When Ca3Fe2Si3O12 (Ia-3d) is measured, the volume is 10.97 Å³/atom (293 K, diffraction). r2SCAN0 predicts that Ca3Fe2Si3O12 (space group Ia-3d) has a volume of 11 Å³/atom.

As measured, UO2 (Fm-3m) has a volume of 13.63 Å³/atom (diffraction). PBE0 predicts that cubic uranium(IV) oxide has a volume of 14 Å³/atom.

As measured, CuS (P63/mmc) has a volume of 16.82 Å³/atom (55 K, diffraction). r2SCAN-L gives covellite cupric sulfide (space group P6$_{3}$/mmc, No. 194) a volume of 17 Å³/atom.

Experiment gives GaV4Se8 (F-43m) a volume of 20.02 Å³/atom (diffraction). HSEsol predicts that lacunar spinel GaV$_{4}$Se$_{8}$ (space group F$\bar{4}$3m, No. 216) has a volume of 20 Å³/atom.